Calculated properties

| Compound | Space group | Case | experiment | Functional | Remark | Result |
|---|---|---|---|---|---|---|
| RhCo3N | Pm-3m | - | - | GGA-PBEsol | - | unit-cell edge length a 3.729 Å; ρ_calc 9.404 g/cm^3; average distance from each atom to its closest neighbor 2.019 Å |
| Hf3TiSe8 | R-3m | under 1.5 GPa | - | r2SCAN+D3(BJ) | - | unit-cell edge length a 7.348 Å; lattice parameter c 18.41 Å; ρ_calc 7.032 g/cm^3; average distance from each atom to its closest neighbor 2.602 Å; shortest Hf–neighbor distance in the first coordination shell 2.641 Å; longest Hf–X distance (X = first-shell neighbor) 2.644 Å |
| BaAuAgGe2 | I-4m2 | - | - | r2SCAN meta-GGA | - | unit-cell edge length a 4.626 Å; lattice parameter c 10.65 Å; ρ_calc 8.556 g/cm^3; average distance from each atom to its closest neighbor 2.810 Å |
| 1T-SiTe2 | P-3m1 | +2.4% uniaxial strain along [1-100] | unstrained SiTe2 (phase not stated): density = 4.39 g/cm³ | r2SCAN+D3(BJ) | - | unit-cell edge length a 3.835 Å; lattice parameter c 6.711 Å; ρ_calc 5.608 g/cm^3; average distance from each atom to its closest neighbor 2.706 Å; shortest Si–neighbor distance in the first coordination shell 2.706 Å; longest Si–X distance (X = first-shell neighbor) 2.736 Å |
| CsKPdSe2 | Imm2 | - | - | HSE06 hybrid DFT | - | unit-cell edge length a 3.821 Å; unit cell dimension b 7.761 Å; lattice parameter c 10.29 Å; ρ_calc 4.750 g/cm^3; average distance from each atom to its closest neighbor 2.905 Å |
| 8H-SiC | - | - | a = 3.079, c = 20.147 Å (8H); SiC (4H, P63mc): density = 3.21 g/cm³ | HSE06 hybrid DFT | - | unit-cell edge length a 3.072 Å; lattice parameter c 20.09 Å; ρ_calc 3.244 g/cm^3; average distance from each atom to its closest neighbor 1.881 Å; shortest C–neighbor distance in the first coordination shell 1.880 Å; longest C–X distance (X = first-shell neighbor) 1.889 Å |
| MnV5B8 | C2 | biaxially strained by -1% in the (100) plane | - | GGA-PBEsol | - | unit-cell edge length a 4.202 Å; unit cell dimension b 12.94 Å; lattice parameter c 4.149 Å; ρ_calc 5.832 g/cm^3; average distance from each atom to its closest neighbor 1.924 Å; shortest B–neighbor distance in the first coordination shell 1.713 Å |
| MgCd2Zn2O5 | Cm | - | - | HSE06 hybrid DFT | - | unit-cell edge length a 5.864 Å; unit cell dimension b 16.85 Å; lattice parameter c 3.351 Å; ρ_calc 5.621 g/cm^3; average distance from each atom to its closest neighbor 2.022 Å |
| Ba2InGaO5 | Cm | biaxially strained by -0.5% in the (001) plane | - | r2SCAN meta-GGA | - | unit-cell edge length a 11.31 Å; unit cell dimension b 4.208 Å; lattice parameter c 6.325 Å; ρ_calc 6.177 g/cm^3; average distance from each atom to its closest neighbor 2.099 Å; shortest Ga–neighbor distance in the first coordination shell 1.832 Å |
| AgCu2GaS4 | Pmn2_1 | uniaxial strain ε = -1% along [001] | - | r2SCAN meta-GGA | - | unit-cell edge length a 7.633 Å; unit cell dimension b 6.430 Å; lattice parameter c 6.255 Å; ρ_calc 4.683 g/cm^3; average distance from each atom to its closest neighbor 2.288 Å; shortest Ga–neighbor distance in the first coordination shell 2.280 Å |
| KNaMnH6 | F-43m | - | - | GGA-PBEsol | - | unit-cell edge length a 7.716 Å; ρ_calc 1.780 g/cm^3; average distance from each atom to its closest neighbor 1.885 Å |
| CsAgC2 | P4_2/mmc | - | a = 5.247 Å | HSE06 hybrid DFT | - | unit-cell edge length a 5.295 Å; ρ_calc 3.504 g/cm^3; average distance from each atom to its closest neighbor 2.006 Å |
| HfSc2Pt2Ag3 | Amm2 | under 10 GPa | - | r2SCAN meta-GGA | - | unit-cell edge length a 3.160 Å; unit cell dimension b 12.40 Å; lattice parameter c 7.165 Å; ρ_calc 11.62 g/cm^3; average distance from each atom to its closest neighbor 2.714 Å; shortest Hf–neighbor distance in the first coordination shell 2.677 Å |
| CaCd | Pnma | - | - | r2SCAN meta-GGA | - | unit-cell edge length a 7.692 Å; unit cell dimension b 4.892 Å; lattice parameter c 6.343 Å; ρ_calc 4.244 g/cm^3; average distance from each atom to its closest neighbor 3.131 Å; shortest interatomic distance involving Cd 3.014 Å |
| Fe5GaAl4 | P4/mmm | - | - | GGA-PBEsol | - | unit-cell edge length a 2.849 Å; lattice parameter c 14.22 Å; ρ_calc 6.571 g/cm^3; average distance from each atom to its closest neighbor 2.461 Å |
| Pb2FeTaO6 | P4/mmm | biaxially strained by -1.2% in the (110) plane | - | r2SCAN meta-GGA | not the ground state | unit-cell edge length a 3.980 Å; lattice parameter c 8.006 Å; ρ_calc 9.786 g/cm^3; average distance from each atom to its closest neighbor 2.113 Å; shortest Fe–neighbor distance in the first coordination shell 1.990 Å; longest Fe–X distance (X = first-shell neighbor) 2.038 Å |